Simulation summary

| formula | symmetry | case | method | remark | result | measured |
|---|---|---|---|---|---|---|
| BaSeSO6 | R3 | -0.8% biaxial strain in the (0001) plane | HSE12s | - | calculated E_g^dir 5.785 eV | - |
| Sr3STe2 | P-3m1 | - | MGGAC | - | effective mass of electrons 0.39 m_0 | - |
| Ge2AsPSe2 | P-1 | - | DFT (r2SCAN) | - | harmonic mean of the directional hole effective masses 0.530 m_0 | - |
| Lu2RuP | Amm2 | - | DFT-PBEsol | - | ρ 10.60 g/cm^3; mean nearest-neighbour (NN) spacing 2.626 Å; lattice parameter a 3.857 Å; b-axis lattice constant 3.868 Å; lattice constant c 10.12 Å; average distance from the Lu site to its 7 nearest neighbors 2.853 Å | - |
| FeNi3 | I4/mmm | - | PBEsol+SOC | - | density of states within about 0.2 eV of the Fermi energy 1.016 states/eV per atom; largest local magnetic moment (spin contribution) 2.779 μB; max. abs. orbital moment on a single atom 0.058 μB | FeNi3 (Pm-3m): ordered moment 2.75 μB (for Fe, neutron diffraction) |
| Cd3Zn4S7 | R3m | - | AK13 | - | harmonic mean of the directional hole effective masses 0.813 m_0 | - |
| Zr2Ga | I4/mcm | - | hybrid DFT (HSE06) | without LO-TO splitting | highest phonon wavenumber at q = 0 (without LO–TO splitting) 230 1/cm | - |
| VNb5N6 | P-62m | - | r²SCAN+D3(BJ) | - | volume per atom 10.2 Å³ per atom | - |
| ZrIn2Ga | I4/mmm | P = 1.5 GPa | DFT-PBEsol | - | density of states within about 0.2 eV of the Fermi energy 0.295 states/eV per atom; average v_F 7.303 10⁵ m/s | - |
| YAlF6 | Fm-3m | - | mBEEF | - | effective mass of electrons 0.64 m_0 | - |
| TaIrPdNi | I-4m2 | - | PBEsol+SOC | - | density of states within about 0.2 eV of the Fermi energy 0.691 states/eV per atom | - |
| Cd3S2Te | Cmc21 | - | DFT (r2SCAN) | - | mean clamped-ion dielectric constant 6.147; directionally averaged long-wavelength refractive index 2.479 | - |